DFT results

With DFT-HSE06, we obtain for FeGa (Cmcm) (remark: not the ground state; without LO-TO splitting) a top zone-centre optical mode of 275 cm-1.
With DFT-HSE06, we obtain for Ga3InSbAs3 (Pm, no. 6) a heat of formation of -0.36 eV atom⁻¹.
With r2SCAN+rVV10, we obtain for Sn4NiPd (P4/mmm, no. 123) (under an applied pressure of 6 GPa) an atomic volume of 20.0 Å³/atom.
With PET-OMat-S (machine-learned potential), we obtain for CuYSrSe3 (Cmcm, no. 63) a heat of formation of -1.56 eV atom⁻¹.
Calculations on InZrSb2 (Amm2, no. 38) with DFT-PBEsol yield a Poisson's ratio (Hill) of 0.282, a polycrystalline longitudinal elastic wave velocity v_l of 4.179 km/s, an aggregate shear-wave velocity V_S of 2.304 km/s and a Θ_D (elastic) of 264.4 K.
With DFT-r2SCAN, we obtain for Co2Cr (Fmmm, no. 69) a DOS within ~0.4 eV of E_F of 1.352 states/eV per atom and a maximum zone-centre phonon frequency ω_max of the modelled cell of 315.5 cm-1.
Calculations on NaBaHgSb (F-43m) (on the lattice of NaCaHgSb) with DFT-r2SCAN yield a calculated E_gap of 0.87 eV.
With DFT-PBEsol, we obtain for Sr2Ir2ZnCd3 (Pm) an atomic volume of 23.9 Å³/atom.
With N12-SX, we obtain for Bi2Al2Ca (R-3m, no. 166) an atomic volume of 29.8 Å³/atom.
With DFT-r2SCAN, we obtain for Sn4Pt (Ccce, no. 68) a heat of formation of -0.22 eV atom⁻¹.
As measured, unstrained ScNbO4 (monoclinic wolframite-type, P2/c) has a band gap of 4.8 eV (powder, UV-vis diffuse reflectance). Calculations on wolframite-type scandium niobate (P2/c, no. 13) (biaxial ε_∥ = +3%, (001) plane) with r2SCAN-L yield a calculated E_gap of 3.53 eV.
Calculations on In2SSe2 (Imm2) with DFT-HSE06 yield a calculated E_gap of 1.83 eV.
With DFT-r2SCAN, we obtain for AlGaSc2N4 (P4mm, no. 99) an atomic volume of 10.2 Å³/atom.
With DFT-HSE06, we obtain for Ru2SrGeAs (I4mm, no. 107) a DOS within ~0.2 eV of E_F of 0.361 states/eV per atom, an arithmetic mean of the Voigt and Reuss shear moduli of 66.20 GPa, a polycrystalline Young's modulus (Hill) of 158.8 GPa, an elastic stiffness coefficient c11 of 225.6 GPa, an elastic stiffness coefficient c12 of 67.18 GPa and an elastic stiffness coefficient c13 of 43.27 GPa.
Calculations on cubic double perovskite TaScBa2O6 with G0W0+BSE yield a binding energy E_bind of the lowest momentum-direct exciton of 0.480 eV and a 589 nm refractive index with excitonic contributions included of 2.191.
With DFT-PBEsol, we obtain for GaAlCu2I8 (C2, no. 5) (remark: doubtful) an electron band mass of 0.77 mₑ.
With SevenNet-l3i5 (machine-learned potential), we obtain for Hg4CdSeTe4 (R3m, no. 160) an arithmetic mean of the Voigt and Reuss shear moduli of 11.91 GPa, a polycrystalline Young's modulus (Hill) of 32.03 GPa, an elastic stiffness coefficient c11 of 55.16 GPa, an elastic stiffness coefficient c12 of 26.56 GPa, an elastic stiffness coefficient c13 of 22.12 GPa and an elastic stiffness coefficient c33 of 57.00 GPa.
With DFT-PBEsol, we obtain for AgRu2Mg3 (P4/mmm, no. 123) a lowest Γ-point phonon frequency excluding acoustic modes (imaginary reported as negative) of 94.83 cm-1.
In experiments on unstrained P (black phosphorus, Cmce), the band gap is 0.31 eV (single crystal, literature experiment). Calculations on P (P2/m) (+1% uniaxial strain along [010], other dimensions held) with HSE06+D3(BJ) yield a calculated E_gap of 0.00 eV.
With DD-RSH-CAM+SOC, we obtain for HgSrO2 (P63/mmc, no. 194) (using the CaHgO2 cell parameters) a calculated E_gap of 5.10 eV.
With MS-B86bl, we obtain for PdY (Cmcm, no. 63) (remark: doubtful) a mean magnitude of the group velocity on the Fermi surface of 4.543 10⁵ m/s.
With WC, we obtain for Ga4Te3SSe2 (Cm) an electron band mass of 0.34 mₑ.
In the lab, CuAlSe2 (I-42d) shows a volume of 21.54 Å³/atom (diffraction). With PET-MAD-S 1.6 (machine-learned potential), we obtain for copper aluminum diselenide (CuAlSe2) (P42/m, no. 84) an atomic volume of 26.0 Å³/atom.
Calculations on gamma''-Ni3Nb with MS0 yield a calculated E_gap of 0.00 eV.